First-principles data

According to r2SCAN+rVV10, yttrium tantalum telluride (Y$_2$TaTe$_5$) in P312 has a crystal density of 6.35 g/cm3, a formation energy with respect to competing phases of 59 meV per atom and a crystal binding energy relative to isolated atoms of 4.85 eV per atom.
According to r²SCAN, intermetallic FeBe$_2$ in Fd$\bar{3}$m has a max. atomic moment of 2.44 μB, a volume magnetization μ$_{0M}$ of 0.98 T, an absolute value of the spin polarization at E$_F$ of 36 % and an energetic preference for ferromagnetism over the lowest-lying alternative ordering of 109 meV per magnetic atom. When FeBe2 (P63/mmc) is measured, the net moment is 0.647 μB/atom (at 5 K, by magnetisation measurements).
At the r2SCAN+U level, chromium vanadium tungsten oxide (CrVWO$_6$) in P$\bar{4}$2$_1$m shows a crystal density of 6.71 g/cm3 and a formation energy with respect to competing phases of 1 meV per atom.
At the r2SCAN+rVV10 level, intermetallic NdAlBi$_2$ in P$\bar{1}$ shows a V/N of 27.9 A^3/atom.